Computed values

## Si(111) surface with 2/3 ML of H and 1/3 ML of I
DFT (PBEsol) results
energy of grafting: -0.265 eV per site

## 0.95 µm, 1×10¹⁵ cm⁻³ doped Ga4As3P layer
VASP (mBJ) results
remark: an upper limit
log10 of the tunneling current at the breakdown voltage: -20 A/cm²

## PrZn3P3 (P63/mmc)
r2SCAN meta-GGA results
mean atomic volume: 20.2 Å³ per atom
measured: volume = 20.11 Å³/atom (diffraction)

## AcSi2 (P6/mmm), (20-21) surface
DFT (PBE) results
surface energy σ: 0.75 J/m2

## MoTe2 doped to 10^16.1 cm⁻³ with titanium, grown at 800 °C in 10^−4 bar of hydrogen with the anion chemical potential a fraction 1 of the way from the anion-poor to the anion-rich limit, and subsequently annealed at 600 °C
Our DFT code (r2SCAN) results
log10 of the hole concentration in cm⁻³: 16.10
log₁₀ of the solubility C_sol in cm⁻³: 19.33
chemical potential excess over saturation: -0.751 eV

## Br2Cd2O (P-3m1)
r2SCAN+rVV10 results
mean atomic volume: 21.2 Å³ per atom

## BaFe2O6Sr (P4/mmm), v_O^× center, at the O-rich extreme
r2SCAN+U results
formation energy: 0.23 eV

## GaMg2 (I4/mcm)
r2SCAN meta-GGA results
mean atomic volume: 20.3 Å³ per atom
measured: GaMg2 (P-62c): volume = 20.15 Å³/atom (diffraction)

## LaPaO4 (P4/mmm), (101) surface
r2SCAN+rVV10 results
surface energy σ: 0.97 J/m2

## AgMo6S8 Chevrel phase (11-20) surface
r2SCAN meta-GGA results
work function φ: 5.40 eV

## Rh7Si6Te8 (100) surface (P21/c)
r2SCAN meta-GGA results
E_ad of O using r²SCAN: 0.38 eV
DFT-r2SCAN CO adsorption energy: -1.32 eV
r²SCAN adsorption energy difference ΔE_O − ΔE_CO: 1.70 eV

## BaS3TeZr2 (I4/mmm)
r2SCAN+rVV10 results
mean atomic volume: 25.6 Å³ per atom

## Ba2Na5Sb3 (I4/mmm)
HSE06 hybrid DFT results
computed band gap: 1.11 eV

## WS2 doped to 10^20.7 cm⁻³ with tantalum, grown at 800 °C in 10^−3.5 bar of hydrogen with the anion chemical potential a fraction 0.7 of the way from the anion-poor to the anion-rich limit, and subsequently annealed at 425 °C
HSE06 defect energies with mass action results
remark: hydrogen from H2 or its compound with the anion, whichever gives it the lower chemical potential; an upper limit
log10 of the compensating charge concentration in cm⁻³: 12

## alphaII-O5PV
r2SCAN+rVV10 results
density ρ: 3.51 g/cc
energy relative to competing phases: -82 meV per atom
cohesive energy of the solid: 5.72 eV atom⁻¹

## LiCu2I3 (Imm2), gap: HSE06, wavelength: 589, thickness: 500
PBE with spin-orbit coupling, by independent particles and with the shift to HSE06's gap, at 589 nm results
refractive index at 589 nm including spin-orbit coupling (for photon energies below the direct gap): 2.24
birefringence Δn at 589 nm for a photon energy below the direct gap with spin-orbit coupling included: 0.032